First-principles data

In experiments on Cu2Sn0.5Si0.5S3 (alloy, Cc), the band gap is 1.4 eV. Calculations on monoclinic ordered Cu$_{2}$Sn$_{0.5}$Si$_{0.5}$S$_{3}$ (#8) with DD-PBE0 yield a computed band-gap energy of 1.18 eV. Calculations on orthorhombic Ge$_{2}$MoSi$_{2}$Ti (#22) with HSE06 yield a computed band-gap energy of 0.00 eV. With SOGGA, we obtain for hexagonal Pt$_{2}$Te (#194) a computed band-gap energy of 0.00 eV. Calculations on monoclinic Au$_{2}$BaBi$_{2}$ (#11) with r2SCAN yield a computed band-gap energy of 0.00 eV.